{"formula": "KMgP", "sg": "P4/nmm", "xc": "DFT (r2SCAN)", "volume [A^3/atom]": 24.9}
{"formula": "Cs2SrCaI2Br4", "sg": "I4/mmm, #139", "xc": "MACE-MPA-0 (machine-learned potential)", "volume [A^3/atom]": 44.1}
{"formula": "YCuSnSe2S", "sg": "Cc, #9", "xc": "BEEF-vdW", "volume [A^3/atom]": 24.6}
{"formula": "Au2CuSn", "sg": "P4/mmm, #123", "xc": "HISS+SOC", "volume [A^3/atom]": 17.3}
{"formula": "Ag3AuSe2", "sg": "R-3c, #167", "xc": "MACE-MPA-0 (machine-learned potential)", "volume [A^3/atom]": 22.7, "experiment": "Ag3AuSe2 (I4132): volume = 20.52 Å³/atom (diffraction)"}
{"formula": "Sc2HfS4", "sg": "Cmmm", "xc": "SG4", "volume [A^3/atom]": 18.8}
{"formula": "1T-TiSe2", "sg": "P-3m1", "xc": "rVV10", "volume [A^3/atom]": 22.4, "experiment": "volume = 21.60 Å³/atom (diffraction)"}
{"formula": "Sc3S", "sg": "Cmcm", "xc": "DFT (r2SCAN)", "volume [A^3/atom]": 20.1}
{"formula": "ZnS", "sg": "P63mc", "case": "at 10 GPa", "xc": "Stillinger-Weber (force field)", "volume [A^3/atom]": 18.4, "experiment": "ZnS (16-layer polytype, P63mc) at ambient pressure: volume = 19.78 Å³/atom (diffraction)"}
{"formula": "Hf3TiN4", "sg": "Pmmm, #47", "xc": "DFT-PBEsol", "volume [A^3/atom]": 11.0}
{"formula": "Ti2Pt2GeSi", "sg": "P-4m2, #115", "case": "ε_biax = +2.4% in the (001) plane", "xc": "DFT (r2SCAN)", "volume [A^3/atom]": 17.5}
{"formula": "In2Ga2Sb3As", "sg": "P3m1, #156", "case": "ε_biax = +3% in the (0001) plane", "xc": "MS-PBEl", "volume [A^3/atom]": 32.4}